formula, space group, experiment, method, result
AmZnSbO, "P4/nmm, #129", -, r²SCAN, mean Bader charge (Am) 1.82 e; mean Bader charge (Zn) 0.31 e; mean Bader charge (Sb) -0.80 e; mean Bader charge (O) -1.32 e
AgSbSe2, C2/c, -, r²SCAN, bulk modulus 37 GPa
Rb₂U₃IrO₁₂, "R-3m, #166", -, r²SCAN, electron density of states mass 7.1 m_e; effective density of conduction states at 300 K 4.8e+20 per cm³; distance to the next conduction band of its spin 0.53 eV; hole mass 2.2 m_e; hole density of states mass 2.4 m_e; effective density of valence states at 300 K 9.2e+19 per cm³
MoSb₂S, "C2/m, #12", -, r²SCAN, formation energy -0.40 eV/atom
C₆H₆O₄, "P2₁/m, #11", "volume = 9.47 Å³/atom (293 K, diffraction)", r²SCAN+rVV10, volume 8.9 Å³/atom
Ag₃BiO₃, "I4₁, #80", -, r²SCAN, calculated band gap 1.87 eV
MgZrZnGa, "Pmmm, #47", -, r²SCAN, "electrons per atom (filled shells, Ga 4p) 2.9; band centre from the Fermi level (filled shells, Ga 4p) -2.60 eV"
CuRuTaO₆, "P4₂nm, #102", -, r²SCAN, energy above hull 42 meV/atom; cohesive energy 5.66 eV/atom; density 7.49 g/cm³; formation energy with spin-orbit coupling -1.745 eV/atom